{"formula": "Cr3GeN", "sg": "P-421m, #113", "xc": "DFT (PBEsol)", "volume [Å³/atom]": 10.8, "expt.": "volume 11.59 Å³/atom (diffraction)"}
{"formula": "Mn6ZnGaN2", "sg": "Fm-3m, #225", "xc": "DFT (r2SCAN)", "volume [Å³/atom]": 12.2}
{"formula": "Li2HfTeO6", "sg": "R3, #146", "xc": "DFT (r2SCAN)", "volume [Å³/atom]": 10.6}
{"formula": "Gd2IrHg", "sg": "P4/mmm", "xc": "r²SCAN+rVV10", "volume [Å³/atom]": 22.9}